With HISS, we obtain for Fe₃Co₄Ga₂ [#164] a near-Fermi-level density of states (DOS, window half-width ≈ 0.2 eV) of 0.248 states/eV per atom, a spin polarisation in the vicinity of the Fermi level of -13.04 % and a maximum local spin moment of 3.272 μ_B.
Experiment gives MnCo2Ge (Fm-3m) an ordered moment of 3.6 μB (L21, for Mn). With GGA-PBEsol, we obtain for full-Heusler MnCo₂Ge a near-Fermi-level density of states (DOS, window half-width ≈ 0.2 eV) of 0.316 states/eV per atom, an average v_F of 5.079 10⁵ m/s, a spin polarisation in the vicinity of the Fermi level of 96.99 %, a maximum local spin moment of 2.993 μ_B, an E_MAE (easy axis > 0) of 0.000 meV per atom and a magneto-crystalline anisotropy energy (MAE) per volume (positive values favour an easy axis) of 0.000 MJ/m³.
With HSE, we obtain for HfV₂N [#129] a near-Fermi-level density of states (DOS, window half-width ≈ 0.2 eV) of 0.655 states/eV per atom.
With HSE, we obtain for Fe₂NiSn [#123] a near-Fermi-level density of states (DOS, window half-width ≈ 0.2 eV) of 0.330 states/eV per atom, a spin polarisation in the vicinity of the Fermi level of -30.42 %, a G_VRH of 62.58 GPa, an E_VRH of 162.0 GPa, an elastic tensor component C11 of 192.8 GPa and an elastic tensor component C12 of 144.8 GPa.
With r²SCAN, we obtain for Pt5TiGe3 [Amm2] (on the lattice of Pt5NiGe3) a near-Fermi-level density of states (DOS, window half-width ≈ 0.2 eV) of 0.534 states/eV per atom.
Calculations on V₆PdPt [#200] with revTPSS yield a near-Fermi-level density of states (DOS, window half-width ≈ 0.2 eV) of 1.460 states/eV per atom.
Calculations on AgCu [P4/mmm] (-2.25% uniaxial strain along [110]) with LDA yield a near-Fermi-level density of states (DOS, window half-width ≈ 0.2 eV) of 0.268 states/eV per atom, an average v_F of 10.39 10⁵ m/s, an E_strain of 1.412 meV per atom and an axial stress under uniaxial loading (tensile positive) of -1.535 GPa.
Calculations on V₃B₄ [#71] (at 2 GPa) with GGA-PBEsol yield a near-Fermi-level density of states (DOS, window half-width ≈ 0.2 eV) of 0.401 states/eV per atom.
With r²SCAN, we obtain for BaIr [#63] a near-Fermi-level density of states (DOS, window half-width ≈ 0.2 eV) of 0.516 states/eV per atom and a total energy with respect to the R3̄m structure of -7.37 meV per atom.
Calculations on SrRu₂Ge₂ [#139] with PBEsol+SOC yield a near-Fermi-level density of states (DOS, window half-width ≈ 0.2 eV) of 0.436 states/eV per atom.
With LDA (VWN), we obtain for Mn₂PdNi₆ [#12] a near-Fermi-level density of states (DOS, window half-width ≈ 0.2 eV) of 1.548 states/eV per atom, a spin polarisation in the vicinity of the Fermi level of -10.54 % and a maximum local spin moment of 3.171 μ_B.
With AM05, we obtain for Ca₄Pd₄AlCd [#47] (remark: doubtful) a near-Fermi-level density of states (DOS, window half-width ≈ 0.2 eV) of 0.391 states/eV per atom.
Calculations on HfNbMn3Ge4 [Fmm2] with BEEF-vdW yield a near-Fermi-level density of states (DOS, window half-width ≈ 0.2 eV) of 0.564 states/eV per atom, a spin polarisation in the vicinity of the Fermi level of 4.19 % and a maximum local spin moment of 1.970 μ_B.
Calculations on VO2 [I41/amd] with BEEF-vdW yield a near-Fermi-level density of states (DOS, window half-width ≈ 0.2 eV) of 0.674 states/eV per atom, a spin polarisation in the vicinity of the Fermi level of 99.80 %, a maximum local spin moment of 1.101 μ_B and a total energy relative to the CaF₂-type structure of -301.3 meV per atom.
With HSE, we obtain for In₂SnTe [#31] a near-Fermi-level density of states (DOS, window half-width ≈ 0.2 eV) of 0.022 states/eV per atom.
With GGA-PBEsol, we obtain for LuIrAl [#189] a near-Fermi-level density of states (DOS, window half-width ≈ 0.2 eV) of 0.632 states/eV per atom.
Calculations on Ge₆Si₃C [#160] with vdW-DF3-opt1 yield a near-Fermi-level density of states (DOS, window half-width ≈ 0.2 eV) of 0.058 states/eV per atom.
Experimentally, unstrained MnGe (B20 cubic, P213) has an ordered moment of 1.83 μB (for Mn, 10 K, neutron powder diffraction). With HSE12s, we obtain for B20-type MnGe (+1.5% uniaxial strain along [001]) a near-Fermi-level density of states (DOS, window half-width ≈ 0.2 eV) of 0.487 states/eV per atom, a spin polarisation in the vicinity of the Fermi level of -39.85 % and a maximum local spin moment of 3.618 μ_B.
With r²SCAN, we obtain for BaCoZn₃ [#221] a near-Fermi-level density of states (DOS, window half-width ≈ 0.2 eV) of 0.489 states/eV per atom.
Calculations on Pt2Sn3 [P63/mmc] with MS-PBEl yield a near-Fermi-level density of states (DOS, window half-width ≈ 0.2 eV) of 0.326 states/eV per atom.
With vdW-DF3-opt1, we obtain for NbTa₂Ge₂Si₄ [#42] a near-Fermi-level density of states (DOS, window half-width ≈ 0.2 eV) of 0.302 states/eV per atom.
Calculations on Zr4N3 [Cmmm] (-2.4% biaxial strain in the (001) plane) with r²SCAN yield a near-Fermi-level density of states (DOS, window half-width ≈ 0.2 eV) of 0.353 states/eV per atom, an E_strain of 22.02 meV per atom and a half-trace of the in-plane stress tensor (compression negative) of -10.69 GPa.
With TPSS, we obtain for CuPtO₃ [#65] a near-Fermi-level density of states (DOS, window half-width ≈ 0.2 eV) of 0.505 states/eV per atom.
Calculations on Ni3Pt2Ga [Cmmm] with GGA-PBEsol yield a near-Fermi-level density of states (DOS, window half-width ≈ 0.2 eV) of 1.149 states/eV per atom.
Calculations on WV₂C [#63] (+3% uniaxial strain along [100]) with AM05 yield a near-Fermi-level density of states (DOS, window half-width ≈ 0.2 eV) of 0.489 states/eV per atom.
With r²SCAN, we obtain for TiAl2 [Cmmm] a near-Fermi-level density of states (DOS, window half-width ≈ 0.2 eV) of 0.403 states/eV per atom.
Calculations on Pd₂AuAgSn₄ [#164] (+1.5% uniaxial strain along [0001]) with HSE12 yield a near-Fermi-level density of states (DOS, window half-width ≈ 0.2 eV) of 0.274 states/eV per atom and an axial stress under uniaxial loading (tensile positive) of 1.751 GPa.
With GGA-PBEsol, we obtain for L12 PtNi₃ [#221] (+1% biaxial strain in the (111) plane) a near-Fermi-level density of states (DOS, window half-width ≈ 0.2 eV) of 1.644 states/eV per atom, an average v_F of 2.501 10⁵ m/s, a spin polarisation in the vicinity of the Fermi level of -62.76 %, a maximum local spin moment of 0.691 μ_B, an E_MAE (easy axis > 0) of 0.058 meV per atom and a magneto-crystalline anisotropy energy (MAE) per volume (positive values favour an easy axis) of 0.782 MJ/m³.
Calculations on MoReGaC [P-3m1] (on the lattice of MoMnGaC) with LDA yield a near-Fermi-level density of states (DOS, window half-width ≈ 0.2 eV) of 0.741 states/eV per atom.
Calculations on TaNi₅Al₄ [#123] with GGA-PBEsol yield a near-Fermi-level density of states (DOS, window half-width ≈ 0.2 eV) of 0.554 states/eV per atom.
Calculations on Na₆ZnSn₂ [#12] with revTPSS yield a near-Fermi-level density of states (DOS, window half-width ≈ 0.2 eV) of 0.101 states/eV per atom.
Calculations on NiAs-type VS [P63/mmc] with vdW-DF2 yield a near-Fermi-level density of states (DOS, window half-width ≈ 0.2 eV) of 1.047 states/eV per atom and an average v_F of 2.780 10⁵ m/s.